At the PBE level, the V_Ga (q = 0) defect (site 1 of 2) in AlGa2ScO6 (space group No. 146) (40-atom host supercell, chemical potentials taken from the elemental phases) shows an E_f of 8.74 eV. According to PBE, W3NbSi3Ge (space group No. 25) has a density of states N(E) averaged over approximately E_F ± 0.4 eV of 0.610 states/eV per atom. According to PET-OMAD-S (machine-learned potential), α-quartz GeO2(0001) surface (5.6 Å slab) has a surface energy γ of 1.71 J/m^2. According to LDA, a two-dimensional (2D) nanosheet of 1T-SnSe2 (1L) has a calculated band gap of 0.68 eV. When bulk SnSe2 (P-3m1) is measured, the band gap is 1.31 eV (indirect absorption edge at 5-300 K). At the PBEsol level, CoCdTe2(11-20) surface (space group No. 160) (6.4 Å slab) (remark: not the ground state) shows a vacuum work function of 4.95 eV. According to PET-OMAD-S+D3(BJ) (machine-learned potential), a two-dimensional (2D) nanosheet of ordered In0.5Ga0.5Se (space group No. 160) (1L) has a cleavage energy of 0.49 J/m^2. According to LDA, Mo2W(0 1 0) surface (space group No. 69) (6.7 Å slab) has a vacuum work function of 5.04 eV. At the EAM (force field) level, Ni3Fe4Pd2Co3 (space group P321) shows a G_Hill of 45.55 GPa, a Young's modulus E in the Hill approximation of 124.1 GPa, a highest phonon frequency at q = 0 for the cell used in the calculation of 276.8 cm⁻¹ and an energy relative to the composition-weighted average of NiFe2Co and NiPd2Co in their P-6m2 forms of -18.75 meV/atom. At the PET-MAD-S 1.6 (machine-learned potential) level, ordered MgGe0.5Sn0.5N2 (space group No. 7) shows a G_Hill of 77.70 GPa, a Young's modulus E in the Hill approximation of 196.4 GPa and a highest phonon frequency at q = 0 for the cell used in the calculation of 726.4 cm⁻¹. At the PBE level, a slab model of the (010) surface of SnPd (≈8 Å thick, Pd → Au substitution at the outermost Pd sites) shows a vacuum work function of 4.46 eV. According to PBEsol, Sc substituting for Zr (site 1 of 2) in CeZr3O8 (space group Amm2) (1 in 6) has a lattice constant a of 3.668 angstrom, a lattice parameter b of 7.205 angstrom, a c-axis lattice parameter of 10.47 angstrom, a ⟨d_NN⟩ (dopant site, 8-fold coordination) of 2.250 angstrom and a relative change in mean atomic volume of -0.269 %. At the MACE-MPA-0 (machine-learned potential) level, Zr2O2TeS (space group No. 4) shows a bulk modulus K of 113 GPa. According to SevenNet-l3i5 (machine-learned potential), CuPtCo (space group No. 156) has a G_Hill of 68.94 GPa, a Young's modulus E in the Hill approximation of 190.0 GPa, a C11 of 394.0 GPa, a C12 of 217.2 GPa, a C13 of 188.8 GPa and a C33 of 363.6 GPa. According to PBEsol, ordered Hg0.25Zn0.75S(11-20) surface (space group No. 156) (9.6 Å slab) has a calculated band gap of 1.67 eV. At the LDA level, Cu4Ni(1 0 0) surface (space group No. 12) (10.7 Å slab) shows a density of states N(E) averaged over approximately E_F ± 0.2 eV of 0.482 states/eV per atom. According to PBE, WHfO4 (space group No. 4) has a separation of the closest pair of atoms of 2.027 angstrom. At the RPBE level, AlIn2P2As(11-20) surface (space group No. 156) (6.2 Å slab) (remark: doubtful: it includes the strain energy of another functional's geometry) shows a surface energy γ of 0.52 J/m^2. At the SevenNet-0+D3(BJ) (machine-learned potential) level, a neutral Si-on-Ge antisite in GeSi3O8 (space group Cmmm) (48-atom cell, from the pure elements) shows an E_f of -3.08 eV. According to PBE, Ga2Ta3 (space group No. 127) has a lattice constant a of 6.925 angstrom and a c-axis lattice parameter of 3.518 angstrom. At the r²SCAN level, CoMgO2(1 0 0) surface (space group No. 31) (8.2 Å slab) (remark: not the ground state) shows a magnetization M of 0.75 Bohr magnetons per atom. According to MACE-MPA-0 (machine-learned potential), the V_Ge (q = 0) defect (site 6 of 11) in Ge11C (space group No. 156) (C-rich limit, 36-atom supercell) has an E_f of 0.90 eV. At the PBE level, Ge11Si (space group P1) shows a lattice constant a of 4.066 angstrom, a lattice parameter b of 7.023 angstrom and a c-axis lattice parameter of 10.73 angstrom. According to LDA, a sheet of Hf3ZrS5Se3 (space group Pm) (2 layers) has an ionization energy of 6.07 eV. According to PBE+D3(BJ), 2H-SnS2 (space group No. 164) has an electron effective mass m* of 0.39 mₑ. At the r2SCAN+rVV10 level, a two-dimensional (2D) nanosheet of GeP (space group No. 12) (2 layers thick) shows a CBM depth below vacuum of 4.20 eV. According to PBE, ordered Zr0.5Ti0.5N(10-10) surface (space group No. 166) (3.6 Å slab) has a vacuum work function of 3.69 eV. According to PBEsol, the (100) surface of BaCoFeAs2 (space group I-4m2) (7.7 Å film) (remark: doubtful) has a mean nearest-neighbour distance of 2.447 angstrom, a film thickness (nucleus to nucleus) of 6.444 angstrom and a separation of the closest pair of atoms of 2.188 angstrom. At the PET-MAD-S 1.6 (machine-learned potential) level, ordered Hf0.5Zr0.5Si(0 1 0) surface (space group No. 11) (3.8 Å slab) shows a surface energy γ of 1.96 J/m^2. According to PBE, a slab model of the (010) surface of CrAs (≈7 Å thick, As → P substitution at the outermost As sites) has a mean nearest-neighbour distance of 2.384 angstrom, a geometric thickness (center to center of the outermost atoms) of 5.351 angstrom and a nearest-neighbour separation between a substitutional atom and the host film of 2.357 angstrom. At the r2SCAN+D3(BJ) level, GaSc3Zn2O8 (space group No. 166) shows a heat of formation of -2.90 eV per atom. At the r²SCAN level, TiSiC2 (space group No. 156) shows a calculated E_g (direct) of 1.253 eV. According to revTPSS, Hf2TaNbB8 (space group Pmmm) has a density of states N(E) averaged over approximately E_F ± 0.4 eV of 0.229 states/eV per atom.